Computed values

Crystal & Symmetry & Theory & Volume per atom [A^3/atom] & observed \\
\hline
ordered Sr$_{0.5}$Ca$_{0.5}$O$_3$ & Pm$\bar{3}$ & GGA-PBE & 12.7 & - \\
ZnMnCl$_4$ & I$\bar{4}$ & r2SCAN+U+rVV10 & 25.3 & - \\
Li$_2$AuBi & F$\bar{4}$3m & r2SCAN+rVV10 & 18.9 & volume 18.38 Å³/atom (diffraction) \\
Fe$_2$Co$_3$NiGe$_2$ & Pn$\bar{3}$m & r²SCAN & 11.7 & - \\
Mn$_2$Cr$_5$O$_{12}$ & Cc & r2SCAN+U & 9.9 & - \\
Ra$_2$ScTaO$_6$ & Fm$\bar{3}$m & r²SCAN & 14.5 & - \\
Cs$_4$CoO$_4$ & I$\bar{4}$ & GGA-PBE & 26.9 & - \\
Rb2NaLuF6 & P21/c & HSE & 17.5 & - \\
GeV$_2$O$_6$ & Pnnm & r²SCAN & 9.6 & - \\
NaCaBr$_3$ & R$\bar{3}$ & r2SCAN+rVV10 & 30.5 & - \\
MnNbBr$_6$ & C2 & r2SCAN+U+rVV10 & 29.3 & - \\
Si$_3$O$_4$Br$_2$Cl$_2$ & I4$_1$ & r²SCAN & 29.3 & - \\
CuCoMnF₆ (copper cobalt manganese fluoride) & C2, #5 & r2SCAN+U & 11.8 & - \\
Rb4Cr3Cl10 & C2 & r2SCAN+U+rVV10 & 26.8 & - \\
MgTiS$_2$ & R$\bar{3}$m & r²SCAN & 17.0 & - \\
CsHg$_2$Br$_5$ & Pmmn & r2SCAN+rVV10 & 34.3 & CsHg2Br5 (P21/m): volume 35.19 Å³/atom (diffraction) \\